Ta2NbAsN2 [No. 38]; HSE06; formation energy from the elements -0.87 eV/atom
CdZn2S2Se [No. 21], biaxially strained by +0.5% in the (001) plane; HISS; computed minimum vertical band gap 2.387 eV; strain energy E_s 0.386 meV atom⁻¹; mean in-plane stress σ_∥ (positive = tensile) 0.611 GPa
GeSi9 [No. 44]; PBEsol; bulk modulus 91 GPa
AuNCO [No. 63], in the unit cell of AgNCO; r2SCAN+D3(BJ) (remark: without LO-TO splitting); top zone-centre optical mode 2173 cm⁻¹
Nb2PtPd3 [Pmm2]; HSE06; electronic DOS in a window of about ±0.2 eV centered on the Fermi energy 0.495 states/eV per atom
zinc sulfide [No. 160], in the unit cell of ZnSe; MS2; computed energy gap 1.92 eV [observed: unstrained ZnS (sphalerite, F-43m): band gap 3.7 eV (0 K)]
AgNiGaAl [No. 99]; r²SCAN; product of resistivity and electron mean free path in the ab plane 10.20 10⁻¹⁶ Ω m²; c-axis resistivity–mean free path product 11.22 10⁻¹⁶ Ω m²
Ga3BiSe4Te2 [No. 8]; rVV10 (remark: without LO-TO splitting); top zone-centre optical mode 258 cm⁻¹
Hf2MoCu [P4/mmm]; r²SCAN; cell volume per atom 17.5 Å3/atom
HfTiNS [R3m]; HSE06; computed energy gap 0.00 eV
InBNAs [No. 38]; rev-vdW-DF2; hole eff. mass (directional harmonic avg.) 0.201 m0; shear modulus (VRH average) 20.87 GPa; Hill-averaged Young's modulus 56.82 GPa; Poisson's ratio ν_H in the Hill approximation 0.361; speed of sound (longitudinal, polycrystalline) 4.622 km/s
Ir2CuAl [No. 99], in the unit cell of Ag2CuAl; r²SCAN; average distance from each atom to its closest neighbor 2.637 angstrom; average nearest-neighbor distance at the 13-coordinate Ir site 2.865 angstrom
In3GaN2As2 [No. 8], biaxially strained by +0.5% in the (010) plane; r²SCAN; unit-cell edge length a 12.44 angstrom; b 3.838 angstrom; c 6.777 angstrom; volumetric mass density 6.153 g cm⁻³; average distance from each atom to its closest neighbor 2.205 angstrom; minimum first-shell distance around N 1.996 angstrom
copper germanium sulfide [No. 157]; PBEsol; computed energy gap 0.00 eV [observed: Cu2GeS3 (Cc): band gap 1.59 eV (exciton photoluminescence)]
CdSe [Fm-3m], +2.4% biaxial strain in the (110) plane, other dimensions held; HSE06 (remark: without LO-TO splitting); top zone-centre optical mode 64 cm⁻¹ [observed: unstrained CdSe (wurtzite, P63mc): zone-centre TO phonon 172 cm⁻¹ (single crystal, E1)]
Be3MgSeTe3 [No. 160], -2.4% [0001] uniaxial strain, lateral dimensions fixed; PBEsol (remark: without LO-TO splitting); top zone-centre optical mode 555 cm⁻¹